Calculated properties

Pt2Si (space group I4/mmm), -2% uniaxial strain along [001] by r2SCAN+SOC => volume per atom 15.3 Å^3/atom [expt.: unstrained Pt2Si (I4/mmm): volume 15.49 Å³/atom (diffraction)]
AlGa<sub>3</sub>P<sub>2</sub>Sb<sub>2</sub> (space group P3m1, No. 156) by HISS => volume per atom 24.1 Å^3/atom
barium strontium arsenide (Ba<sub>2</sub>SrAs<sub>2</sub>) (space group P-3m1, No. 164), +0.75% isotropic strain within the (0001) plane by GGA-PBEsol => volume per atom 35.3 Å^3/atom
cadmium cyanamide (CdCN<sub>2</sub>) (space group I-42d, No. 122), +0.75% isotropic strain within the (100) plane by r2SCAN meta-GGA => volume per atom 16.7 Å^3/atom [expt.: unstrained CdCN2 (R-3m): volume 13.10 Å³/atom (diffraction)]